- 2H-SnS2 (P-3m1): PBE+D3(BJ) lattice constant a 3.673 Å, lattice constant c 5.793 Å, density 4.485 g/cm³, mean distance to the nearest neighbour 2.586 Å, mean spacing of the layers 5.793 Å; vs measured: a = 3.638 Å (2H), density 4.5 g/cm³ (berndtite, synthetic)
- KCrP2S7 (C2), V_S⁰ center (site 4 of 4), 33-atom cell: DFT-PBEsol theoretical widest gap near the Fermi level 0.997 eV, theoretical gap between filled and empty levels 0.997 eV
- indium oxide (001) (C2/c), 7.9 Å film: DFT-r2SCAN theoretical smallest direct gap 1.860 eV; vs measured: bulk In2O3 (Ia-3): band gap 2.7 eV
- GeIn2Te4, two-dimensional structure: DFT-PBEsol work function 5.16 eV
- phosphorus, two-dimensional structure: DFT-HSE06 theoretical widest gap near the Fermi level 2.749 eV, theoretical gap between filled and empty levels 2.749 eV
- W3Ge2Si4 (Fmm2), V_W⁰ center (next to 2 Ge and 8 Si), 27-atom cell, from the pure elements: DFT-PBE formation energy 2.72 eV
- ZrWN2 (P-6m2): DFT-PBEsol lattice constant a 3.641 Å, lattice constant c 4.379 Å, density 10.01 g/cm³, mean distance to the nearest neighbour 2.102 Å, shortest distance between two atoms 2.102 Å
- Ba6SiGeI4 (010) (Fdd2), 7.1 Å film: HSE06@PBE electron affinity 1.83 eV
- NaAlGe (P4/nmm): SevenNet-l3i5 (machine-learned potential) volume 21.6 Å³ per atom; vs measured: volume 21.46 Å³/atom (diffraction)
- NbSe2Br2 (P-1), two-dimensional structure, 1 layer: PBE+D3(BJ) mean distance to the nearest neighbour 2.544 Å, height between the outermost atoms 4.373 Å, lattice constant a 6.617 Å, lattice constant b 11.65 Å
- WTiO4 (I-4m2), (100) surface, 7.7 Å film: DFT-r2SCAN (remark: doubtful) density of states within about 0.2 eV of the Fermi level 0.119 states/eV per atom
- Ba2AgSb (Fm-3m), Cd_Ag center, 1 in 8: AM05 theoretical widest gap near the Fermi level 0.244 eV, theoretical gap between filled and empty levels 0.000 eV
- Ca2AsCl (P3m1), V_Cl⁰ center, 36-atom cell: DFT-r2SCAN net spin moment of the cell 1 μB, largest spin moment on one atom 0.028 μB
- ScHF2 (P4/mmm), O_F center, 12.5% O: DFT (LDA) theoretical widest gap near the Fermi level 2.571 eV, theoretical gap between filled and empty levels 0.000 eV
- rock-salt silver chloride (001) (Fm-3m), 21.8 Å film: DFT (LDA) (remark: doubtful: it includes the strain energy of another functional's geometry) surface energy 0.36 J/m²
- RbO3Cl (11-20) (R3m), 12.1 Å film: DFT-PBE ionization energy 6.34 eV
- zirconium disulfide (010) (P2_1/c), 6.3 Å film: DFT-PBEsol surface energy 1.05 J/m²
- BiSb3Te6 (Pm), two-dimensional structure, 2 layers: HSEsol electron affinity 4.35 eV
- Sc2AlGaO6 (R3): SevenNet-0 (machine-learned potential) formation energy -2.98 eV per atom
- PtSeTe (P3m1): DFT-PBEsol lattice constant a 3.916 Å, lattice constant c 4.937 Å
- C15 Au2Pb, In_Au center, 1 in 16: DFT-PBE lattice constant a 8.143 Å, change in volume per atom 1.226 %
- GeSi2N4 (P2_1/m), O_N center (site 2 of 4), 1 in 16: DFT (LDA) substitution energy 0.61 eV
- Ge3Si3N8 (Imm2), C_N center (site 4 of 4), 1 in 16: DFT-PBE substitution energy 3.23 eV
- gamma-titanium aluminide (110) (P4/mmm), 12.0 Å film: DFT (LDA) work function 4.16 eV